{"compound": "Cl₃K₂Na", "space_group": "#164", "method": "HSE06@PBE", "calculated smallest direct gap [eV]": 6.248}
{"compound": "zinc-blende GaN", "space_group": "F-43m", "system": "(110) surface, 9.6 Å film", "method": "HSE06@PBE", "calculated smallest direct gap [eV]": 2.628, "experimental value": "bulk GaN (sphalerite, F-43m): band gap 3.27 eV"}
{"compound": "PbSnO2", "space_group": "P4mm", "method": "HSE06@PBE", "calculated smallest direct gap [eV]": 2.497}
{"compound": "Sb2SeSTe", "space_group": "P2/m", "system": "sheet, 2 layers", "method": "PBE+D3(BJ)", "calculated smallest direct gap [eV]": 0.614}
{"compound": "ordered Hf₀.₅Ti₀.₅SSe", "space_group": "#10", "method": "r2SCAN+rVV10", "calculated smallest direct gap [eV]": 0.378}
{"compound": "AgPS3", "space_group": "C2/m", "system": "(110) surface, 22.6 Å film", "method": "PBE0@PBE", "calculated smallest direct gap [eV]": 3.465}
{"compound": "H2ZnO2", "space_group": "P-3m1", "system": "sheet, 4 layers", "method": "PBEsol+D3(BJ)+U", "calculated smallest direct gap [eV]": 2.827}
{"compound": "tetragonal InLiO₂", "system": "(110) surface plane, 9.2 Å film", "method": "HSE06@PBE", "calculated smallest direct gap [eV]": 3.050}
{"compound": "ordered Sn₀.₅Ge₀.₅Bi₂Te₄", "space_group": "#2", "system": "nanosheet, 2 layers", "method": "HSE06@PBE", "calculated smallest direct gap [eV]": 0.898}
{"compound": "2H-MoTe₂", "space_group": "#194", "method": "DFT (LDA)", "calculated smallest direct gap [eV]": 1.098, "experimental value": "smallest direct gap 1.03 eV (room-temperature photoluminescence)"}
{"compound": "B4 OZn", "method": "HSE06@PBE", "calculated smallest direct gap [eV]": 2.578, "experimental value": "band gap 3.4 eV (298 K)"}
{"compound": "B-Ta2O5", "space_group": "C2/c", "system": "(001) surface, 5.4 Å film", "method": "optB86b-vdW", "calculated smallest direct gap [eV]": 2.811, "experimental value": "bulk Ta2O5 (Amm2): band gap 4.0 eV (powder, diffuse reflectance)"}
{"compound": "Bi₂S₃", "space_group": "#166", "system": "nanosheet, 2 layers", "method": "rev-vdW-DF2", "calculated smallest direct gap [eV]": 0.734, "experimental value": "Bi2S3 (Pnma): smallest direct gap 1.7 eV (electrodeposited film)"}
{"compound": "CCsN", "space_group": "#38", "method": "hybrid DFT (HSE06)", "calculated smallest direct gap [eV]": 6.773}
{"compound": "HfSSe", "space_group": "#11", "system": "nanosheet, 3 layers", "method": "rSCAN", "calculated smallest direct gap [eV]": 1.135}
{"compound": "AsBrZn₂", "space_group": "#160", "system": "(112̄0) surface plane, 10.1 Å film", "method": "hybrid DFT (HSE06)", "calculated smallest direct gap [eV]": 1.679}